According to MACE-MPA-0 (machine-learned potential), the (010) facet of thenardite (sodium sulfate) (7.3 Å slab) has a surface energy of 0.50 J/m².
According to SevenNet-l3i5 (machine-learned potential), In₂Ga₄PSb₃As₂ (Pm, #6) has a volume of 28.1 Å³ per atom.
According to PBE, Cu(Ni) in titanium nickel tin (I-4m2, #119) (+0.75% biaxial strain in the (001) plane, 1/8 doping) has a lattice constant a of 4.238 Å, a lattice constant c of 5.940 Å, a mean distance from the doped site to its 8 nearest neighbours of 2.626 Å and a change in volume per atom of 0.349 %.
At the MS2 level, Be₂GaTi₃ (P-3m1, #164) shows a theoretical band gap of 0.00 eV.
According to PET-MAD-S 1.6+D3(BJ) (machine-learned potential), a nanosheet of SnSSe (P2₁/m, #11) (1-layer slab) has a formation energy of -0.44 eV per atom.
At the PBE level, GaAl₂AsSb₂ (P3m1, #156) shows a lattice constant a of 4.290 Å and a lattice constant c of 10.48 Å.
Experimentally, IrTe2 (P-3m1) has a work function of 5.3 eV (single crystal, (001) face, 298 K, photoemission secondary-electron edge). At the PBE level, 1T-iridium ditelluride (10-10) (10.2 Å slab) shows a work function of 4.74 eV.
Measurements on SiC (P63mc) find a band gap of 3.26 eV (4H, below 5 K). At the PBEsol level, 4H-SiC (P63mc) shows a theoretical band gap of 2.12 eV.
At the LAK level, BeZn₂S₃ (11-20) (P3m1, #156) (7.3 Å slab) shows an ionization energy of 6.60 eV.
At the PET-MAD-S 1.6 (machine-learned potential) level, Al2InGa3As2N4 (P1) shows a transverse speed of sound in a polycrystal of 3.613 km/s and an elastic Debye temperature of 487.9 K.
According to PBE, GaAl4P5 (Cm) has a theoretical widest gap near the Fermi level of 1.632 eV and a theoretical gap between filled and empty levels of 1.632 eV.
According to PET-OMAD-S (machine-learned potential), TaMoN₂ (P-3m1, #164) has a bulk modulus of 336 GPa.
Experiment gives bulk Pt (Fm-3m) a band gap of 0 eV (a metal, no gap). At the r2SCAN+SOC level, fcc platinum (001) (3.9 Å slab) shows a theoretical band gap of 0.00 eV.
According to PBEsol, Mg₂GaAl₃O₈ (R-3m, #166) has a formation energy of -2.84 eV per atom.
At the PBE level, ScNbSi₄ (010) (Amm2, #38) (7.3 Å slab) shows a work function of 4.47 eV.
According to HSE03, a sheet of Sn3Se2S2O2 has a theoretical band gap of 2.29 eV.
At the revPBE level, rutile vanadium dioxide (P4₂/mnm, #136) shows a density of states within about 0.2 eV of the Fermi level of 0.801 states/eV per atom.
According to revPBE, ScAl2Ru3 (P-3m1) has a density of states within about 0.4 eV of the Fermi level of 0.850 states/eV per atom.
Experimentally, ZrO2 (monoclinic, P21/c) has a density of 5.82 g/cm³. At the PBE level, anatase-type ZrO2 (I41/amd) shows a lattice constant a of 4.021 Å, a lattice constant c of 10.72 Å, a density of 4.720 g/cm³, a mean distance to the nearest neighbour of 2.077 Å and a shortest distance between two atoms of 2.077 Å.
According to r2SCAN, InAlGa₂As₃Sb (Cm, #8) has a density of 5.081 g/cm³, a mean distance to the nearest neighbour of 2.496 Å, a lattice constant a of 13.87 Å, a lattice constant b of 4.166 Å, a lattice constant c of 7.212 Å and a β of the conventional cell of 99.98 °.
According to PBEsol, Si3GeO8 (C2) has a mean distance from Si to its 4 nearest neighbours of 1.622 Å and a mean distance from Ge to its 4 nearest neighbours of 1.744 Å.
At the PET-OMat-S (machine-learned potential) level, RhCoNiAl3 (Immm) shows a formation energy of -0.74 eV per atom.
At the PBE+D3(BJ) level, a nanosheet of HfTi₃N₄Cl₄ (Cmm2, #35) (1-layer slab) shows a theoretical band gap of 0.82 eV.
According to PBE, the (001) surface of rock-salt ZrN (Fm-3m) (11.5 Å film) has a mean distance to the nearest neighbour of 2.250 Å, a distance between the film's outermost nuclei of 9.304 Å and a shortest distance between two atoms of 2.179 Å.
At the MACE-MPA-0 (machine-learned potential) level, NbW₂Mo₃ (010) (Amm2, #38) (9.0 Å slab) shows a surface energy of 2.95 J/m².
According to r2SCAN, Al(Ge) in a sheet of Sb₂Ge₃O₉ (1 of 6 replaced) has an ionization energy of 6.54 eV.
At the AM05 level, neutral v(Cr) in TaMo₂CrN₄ (P3m1, #156) (32-atom cell, chemical potentials of the pure elements) (remark: doubtful: it includes the strain energy of another functional's geometry) shows a formation energy of 0.85 eV.
At the HSE06 level, WMoSe2Te2 (P3m1) shows a theoretical widest gap near the Fermi level of 0.965 eV and a theoretical gap between filled and empty levels of 0.965 eV.
At the PBE level, neutral v(Al) (next to 1 As and 3 Bi) in Al₂AsBi (P3m1, #156) (supercell of 36 atoms) shows a mean outward shift of the defect site's first shell of neighbours of -0.357 Å and a largest shift of a host atom of 0.405 Å.
According to PBEsol, phi-AgIn₂ (101) (I4/mcm, #140) (8.7 Å slab) has a mean distance to the nearest neighbour of 2.849 Å, a distance between the film's outermost nuclei of 7.355 Å and a shortest distance between two atoms of 2.792 Å.
At the LDA level, a nanosheet of SnZnSe₂ (R3m, #160) (1-layer slab) (remark: doubtful: it includes the strain energy of another functional's geometry) shows a formation energy of -0.26 eV per atom.
At the PBEsol level, neutral v(Zn) in ordered Mg₀.₅Zn₀.₅O (P-4m2, #115) (supercell of 32 atoms) shows a mean outward shift of the defect site's first shell of neighbours of 0.241 Å and a largest shift of a host atom of 0.245 Å.